Computed values

Task: estimate the hybrid DFT (HSE06) result for Cs2Ga2As2O in C2/m (+6.75% [100]/[010] shear strain) (remark: without LO-TO splitting).
Answer: highest zone-center phonon frequency 647 cm⁻¹

Experimentally, BeTe (F-43m) has a highest zone-centre phonon of 461 cm⁻¹ (film, Raman scattering).
Task: estimate the DFT (r2SCAN) result for wurtzite BeTe in P6_3mc (-0.75% biaxial strain parallel to (11-20)) (remark: without LO-TO splitting).
Answer: highest zone-center phonon frequency 512 cm⁻¹

Task: estimate the DFT (PBEsol) result for BaLaTi2O5 in P4/mmm (remark: without LO-TO splitting).
Answer: highest zone-center phonon frequency 494 cm⁻¹

Task: estimate the DFT (r2SCAN) result for ordered Cd0.2Zn0.8S0.4Te0.6 in R3m (remark: without LO-TO splitting).
Answer: highest zone-center phonon frequency 322 cm⁻¹

Task: estimate the SevenNet-l3i5 (machine-learned potential) result for Ta2VGe6 in C222 (remark: without LO-TO splitting).
Answer: highest zone-center phonon frequency 258 cm⁻¹

Q: What does DFT (r2SCAN) give for Cd4HgS5 in I-4m2 (remark: without LO-TO splitting)?
A: The highest zone-center phonon frequency is 289 cm⁻¹.

Q: What does hybrid DFT (HSE06) give for KLuO2 in P63/mmc (remark: without LO-TO splitting)?
A: The highest zone-center phonon frequency is 509 cm⁻¹.

Q: What does MACE-MPA-0 (machine-learned potential) give for AgCu2Ga in P4/mmm (lattice fixed to that of RhCu2Ga) (remark: without LO-TO splitting)?
A: The highest zone-center phonon frequency is 241 cm⁻¹.

Task: estimate the SevenNet-0 (machine-learned potential) result for PbCd2ZnSe4 in Pm (+2.4% (001) biaxial strain, out-of-plane dimension fixed) (remark: without LO-TO splitting).
Answer: highest zone-center phonon frequency 165 cm⁻¹

Q: What does DFT (r2SCAN) give for Ta2VMoGa2 in P-4m2 (lattice fixed to that of Hf2VMoGa2) (remark: without LO-TO splitting)?
A: The highest zone-center phonon frequency is 269 cm⁻¹.

Q: What does PET-MAD-S 1.6 (machine-learned potential) give for Ta4AlSi in I422 (remark: without LO-TO splitting)?
A: The highest zone-center phonon frequency is 443 cm⁻¹.

Task: estimate the DFT (r2SCAN) result for In2B2AsSb3 in P-4m2 (remark: without LO-TO splitting).
Answer: highest zone-center phonon frequency 521 cm⁻¹